{"formula": "SrGa2Sn3", "sg": "Pmn21", "xc": "r2SCAN", "cell volume per atom [Å³/atom]": 27.8}
{"formula": "Ga2SrBaSe5", "sg": "P-1", "xc": "r2SCAN", "cell volume per atom [Å³/atom]": 30.6}
{"formula": "Fe3Co2", "sg": "R-3m", "xc": "r2SCAN", "cell volume per atom [Å³/atom]": 11.4}
{"formula": "CoAgF5", "sg": "C2/c", "xc": "r2SCAN+U", "cell volume per atom [Å³/atom]": 13.7, "measured": "volume = 13.41 Å³/atom (293 K, diffraction)"}
{"formula": "ErMnO3", "sg": "R3", "xc": "r2SCAN+U", "cell volume per atom [Å³/atom]": 11.5, "measured": "ErMnO3 (P63cm): volume = 12.32 Å³/atom (293 K, diffraction)"}
{"formula": "WVCoN4", "sg": "P4122", "xc": "r2SCAN", "cell volume per atom [Å³/atom]": 10.2}
{"formula": "NiAgPS4", "sg": "Pna21", "xc": "r2SCAN+rVV10", "cell volume per atom [Å³/atom]": 20.8}
{"formula": "Ca3Ru", "sg": "R-3m", "xc": "r2SCAN", "cell volume per atom [Å³/atom]": 35.8}